First-principles data

formula; symmetry; system; theory; mean atomic volume [Å3/atom]; measured
Sr2HfPbO6 (strontium hafnium lead oxide); I4/m, #87; -; r²SCAN; 14.2; -
intermetallic Ti2MoPt; Fm-3m, #225; -; PET-OMAD-S (machine-learned potential); 15.0; -
Ca3PCl3; Pm-3m; -; PBE+D3; 25.9; volume = 26.22 Å³/atom (diffraction)
Bi3SbTe6; Pm; -; PBE+D3(BJ); 33.1; -
TiSiC2; P3m1, #156; -; PET-OMat-S (machine-learned potential); 11.9; -
SrY2Si2 (strontium yttrium silicide); P4mm, #99; ε_[001] = +1%, uniaxial; GGA-PBE; 36.9; -
In3PAs2; Imm2, #44; -; GGA-PBE; 28.8; -
ZnHfF6 (zinc hafnium fluoride); Fm-3m, #225; under biaxial strain of -2.4% in the (110) plane; PET-OMat-S (machine-learned potential); 16.3; -
CaNi2Ge2 (calcium nickel germanide); I4/mmm, #139; -; GGA-PBEsol; 16.1; -
CoNi3Si4; R3; -2% biaxial strain in the (0001) plane; GGA-PBE; 11.0; -
HfTi2Si2 (hafnium titanium silicide); I4/mmm, #139; -; r2SCAN+rVV10; 16.3; -
GaAl3P4 (gallium aluminum phosphide); Cm, #8; -; GFN1-xTB (tight binding); 21.7; -
GaSb (gallium antimonide); R-3m, #166; -; r²SCAN; 29.1; -
w-BN; P63mc; +3% biaxial strain in the (0001) plane; PBE+D3(BJ); 6.2; unstrained BN (F-43m): volume = 5.91 Å³/atom (diffraction)
wurtzite AlN; P63mc; -1% uniaxial strain along [11-20]; GGA-PBE; 10.6; unstrained AlN (P63mc): volume = 10.43 Å³/atom (diffraction)
LiIn; Fd-3m; -; WC; 19.9; volume = 19.53 Å³/atom (diffraction)
ErSi2 (erbium silicide); P6/mmm, #191; under biaxial strain of -2% in the (0001) plane; GGA-PBEsol; 17.5; -
cubic K2PtBr6; -; -; LDA; 27.7; volume = 30.80 Å³/atom (diffraction)
Pb5STe4; I4/mmm, #139; external pressure of 0.5 GPa; GFN1-xTB (tight binding); 28.6; -
HfZrCl8 (hafnium zirconium chloride); P2, #3; under biaxial strain of +1.5% in the (001) plane; rev-vdW-DF2; 27.8; -
HfVO4 (hafnium vanadium oxide); Pc, #7; under biaxial strain of -2% in the (001) plane; PET-OMat-S (machine-learned potential); 10.7; -
Ga5AlN6 (gallium aluminum nitride); P3m1, #156; under biaxial strain of -1% in the (0001) plane; GGA-PBEsol; 11.1; -
GeSi3; C2, #5; under biaxial strain of -1.5% in the (001) plane; Tersoff (force field); 21.5; -
Mn2PAs; Pmn21; -3% biaxial strain in the (001) plane; GGA-PBEsol; 12.1; -